{"formula": "rhombohedral CaMg2P2O8", "sg": "R-3", "xc": "r2SCAN meta-GGA", "density [g/cm3]": 3.343, "mean nearest-neighbour (NN) spacing [Å]": 1.709, "length of lattice vector a [Å]": 4.809, "unit cell dimension c [Å]": 20.73, "average Ca-site bond length (12 nearest neighbors) [Å]": 2.780}
{"formula": "tetragonal La2GeMoO8", "sg": "I-4", "xc": "MACE-MPA-0 (machine-learned potential)", "cell volume per atom [Å³/atom]": 14.0}
{"formula": "Hf2TiSSe5", "sg": "P3m1", "xc": "r2SCAN+D3(BJ)", "length of lattice vector a [Å]": 3.668, "unit cell dimension c [Å]": 18.28, "density [g/cm3]": 6.483, "mean nearest-neighbour (NN) spacing [Å]": 2.601}
{"formula": "monoclinic Ga2Se2S", "sg": "Cm", "case": "under biaxial strain of -1.5% in the (100) plane", "xc": "r2SCAN+D3(BJ)-ATM", "strain energy [meV per atom]": 4.814, "avg. in-plane stress (+ = tension) [GPa]": -2.353}
{"formula": "rhombohedral NiPtF6", "sg": "R-3", "xc": "PBEsol+SOC", "maximum local spin moment [μB]": 1.619, "largest absolute orbital contribution to an atom's magnetic moment [μB]": 0.124}
{"formula": "tetragonal BaAu2O4", "sg": "I41/a", "case": "under uniaxial strain of +1.2% in the [001] direction", "xc": "r2SCAN+D3(BJ)-ATM", "lowest optical phonon frequency at Γ (imaginary shown as negative) [cm-1]": 89.10, "mean high-frequency relative permittivity": 5.909, "directionally averaged long-wavelength refractive index": 2.431}
{"formula": "tetragonal Nb2Au", "sg": "P4/nmm", "xc": "MS-PBEl", "density of states N(E) averaged over approximately E_F ± 0.2 eV [states/eV per atom]": 0.821}
{"formula": "tetragonal ZnBe4SSe4", "sg": "I-4m2", "xc": "DFT (PBEsol)", "lowest optical phonon frequency at Γ (imaginary shown as negative) [cm-1]": 69.29}
{"formula": "hexagonal ScNi6P4", "sg": "P-6m2", "xc": "HSE06 hybrid DFT", "density of states N(E) averaged over approximately E_F ± 0.4 eV [states/eV per atom]": 0.301}
{"formula": "orthorhombic Ga2Al3P3As2", "sg": "Imm2", "case": "under 2 GPa pressure", "xc": "r2SCAN meta-GGA", "length of lattice vector a [Å]": 3.894, "b lattice parameter [Å]": 19.47, "unit cell dimension c [Å]": 5.505, "density [g/cm3]": 3.686, "mean nearest-neighbour (NN) spacing [Å]": 2.366, "shortest Al–X distance (X in the first shell) [Å]": 2.357}
{"formula": "trigonal BaSrZn2SiGa", "sg": "P3m1", "case": "using the BaSrZn2SiSn cell parameters", "xc": "HSE06 hybrid DFT", "density of states N(E) averaged over approximately E_F ± 0.2 eV [states/eV per atom]": 0.593}
{"formula": "monoclinic Sc2SnSe2S2", "sg": "Cm", "xc": "HSE06 hybrid DFT", "reciprocal of the direction-averaged inverse hole effective mass [m₀]": 0.415, "alloy formation enthalpy from the C2/m parent compounds Sc2SnSe4 and Sc2SnS4 [meV per atom]": 0.854}
{"formula": "cubic VRu2Si", "sg": "Fm-3m", "xc": "HSE06 hybrid DFT", "remark": "not the ground state", "density of states N(E) averaged over approximately E_F ± 0.2 eV [states/eV per atom]": 0.424, "degree of spin polarisation around E_F [%]": 99.37, "maximum local spin moment [μB]": 1.141}
{"formula": "tetragonal zinc selenogallate (ZnGa2Se4)", "sg": "I-42m", "case": "using the ZnIn2Se4 cell parameters", "xc": "HSE06 hybrid DFT", "calculated bandgap energy [eV]": 1.57, "experiment": "unstrained ZnGa2Se4 (defective stannite, I-42m): band gap 2.44 eV (single crystal, 0 K, temperature-dependent optical absorption)"}
{"formula": "Ti2In2N", "sg": "R-3m", "xc": "DFT (PBEsol)", "density of states N(E) averaged over approximately E_F ± 0.2 eV [states/eV per atom]": 0.539, "Voigt–Reuss–Hill shear modulus [GPa]": 56.66, "polycrystalline Young's modulus (Hill) [GPa]": 145.7, "elastic stiffness coefficient c11 [GPa]": 184.9, "elastic stiffness coefficient c12 [GPa]": 39.37, "elastic stiffness coefficient c13 [GPa]": 92.64}
{"formula": "tetragonal TiTa2Al2", "sg": "P4/mbm", "xc": "MACE-MPA-0 (machine-learned potential)", "elastic stiffness coefficient c44 [GPa]": 138.3, "Poisson's ratio from the Hill-averaged bulk and shear moduli": 0.298, "longitudinal sound velocity v_l (polycrystalline) [km s⁻¹]": 5.833, "transverse wave speed c_T in a polycrystalline solid [km s⁻¹]": 3.130, "θ_D from the mean sound velocity [K]": 405.5}
{"formula": "trigonal AuPd4In", "sg": "P3m1", "xc": "OFR2", "density of states N(E) averaged over approximately E_F ± 0.2 eV [states/eV per atom]": 0.997}
{"formula": "cubic Zn3Al", "sg": "Pm-3m", "xc": "HSE06 hybrid DFT", "cell volume per atom [Å³/atom]": 15.7}
{"formula": "tetragonal BaCaAgAu2", "sg": "I-4m2", "xc": "HSE12s", "calculated bandgap energy [eV]": 0.00}
{"formula": "rhombohedral SrNiF6", "sg": "R-3", "xc": "DFT (PBEsol)", "ε(0)": 6.9}
{"formula": "Sr2CdO3", "sg": "P-3m1", "case": "on the lattice of Ca2CdO3", "xc": "r2SCAN meta-GGA", "mean nearest-neighbour (NN) spacing [Å]": 2.368, "average Sr-site bond length (6 nearest neighbors) [Å]": 2.426}
{"formula": "tetragonal dimolybdenum nitride (Mo2N)", "sg": "I41/amd", "xc": "PET-OMat-S (machine-learned potential)", "cell volume per atom [Å³/atom]": 12.1, "experiment": "volume 11.76 Å³/atom (diffraction)"}
{"formula": "rhombohedral YCuZn4", "sg": "R3m", "xc": "r2SCAN meta-GGA", "remark": "without LO-TO splitting", "maximum zone-center phonon frequency (no LO-TO splitting) [cm-1]": 254}
{"formula": "monoclinic Sc3BiAs4O16", "sg": "P2", "xc": "DFT (PBEsol)", "reciprocal of the direction-averaged inverse hole effective mass [m₀]": 1.451, "Voigt–Reuss–Hill shear modulus [GPa]": 50.03, "polycrystalline Young's modulus (Hill) [GPa]": 134.6, "highest zone-center phonon frequency of the computed cell [cm-1]": 821.7, "alloy formation enthalpy from the Pbcn parent compounds BiAsO4 and ScAsO4 [meV per atom]": 16.14, "Poisson's ratio from the Hill-averaged bulk and shear moduli": 0.345}
{"formula": "rhombohedral Pb2SSe", "sg": "R-3m", "xc": "DFT (PBEsol)", "remark": "without LO-TO splitting", "maximum zone-center phonon frequency (no LO-TO splitting) [cm-1]": 189}
{"formula": "MgZn5S2Se4", "sg": "Cm", "xc": "DFT-LDA", "remark": "doubtful: it includes the strain energy of another functional's geometry", "enthalpy of formation [eV/atom]": -0.82}
{"formula": "orthorhombic TiCuB", "sg": "Cmcm", "case": "under biaxial strain of -2.25% in the (001) plane, other dimensions fixed", "xc": "MACE-MPA-0 (machine-learned potential)", "lowest optical phonon frequency at Γ (imaginary shown as negative) [cm-1]": 149.7}
{"formula": "cubic Au3In", "sg": "Pm-3m", "xc": "r2SCAN meta-GGA", "lowest optical phonon frequency at Γ (imaginary shown as negative) [cm-1]": 44.39}
{"formula": "rhombohedral NaLaTe2", "sg": "R3m", "xc": "HSE06 hybrid DFT", "calculated direct band gap [eV]": 2.600}
{"formula": "tetragonal MgZnO2", "sg": "P-4m2", "case": "+2% uniaxial deformation along [001], cell otherwise fixed", "xc": "HSE06 hybrid DFT", "calculated direct band gap [eV]": 3.595, "experiment": "MgZnO2 (alloy, P63mc): band gap 4.5 eV (film)"}
{"formula": "monoclinic Bi2Si2O7", "sg": "C2/m", "xc": "r2SCAN+D3(BJ)-ATM", "cell volume per atom [Å³/atom]": 13.7}
{"formula": "tetragonal SrHfPd2Al", "sg": "I-4m2", "xc": "r2SCAN meta-GGA", "cell volume per atom [Å³/atom]": 21.8}